Simulation summary

Compound, Symmetry, measured, Theory, Remark, Formation energy [eV/atom]
AuCu4In3, P-6m2, -, optB88-vdW, doubtful: it includes the strain energy of another functional's geometry, 0.2
Ni-Pd compound NiPd, R-3m, -, PW91, doubtful: it includes the strain energy of another functional's geometry, 0.1
Sb2STe2, Cm, -, rev-vdW-DF2, -, -0.1
Ti2SeTe3, P3m1, -, PBE+D3(BJ), -, -0.7
Cu-Ni-Sn compound Cu2NiSn, Fm-3m, "Cu2NiSn (alloy, Fm-3m): formation enthalpy -56.39 kJ/mol (298 K, tin solution drop calorimetry)", optB86b-vdW, doubtful: it includes the strain energy of another functional's geometry, 0.0
V-Nb-Co compound VNbCo6, P4/mmm, -, LDA, doubtful, -0.3
PtS2, Pnnm, "PtS2 (P-3m1): formation enthalpy -26 kcal/mol, or -0.376 eV/atom (298 K)", GGA-PBE, doubtful: it includes the strain energy of another functional's geometry, -0.1
SbB3N4, Pmm2, -, rev-vdW-DF2, -, -0.1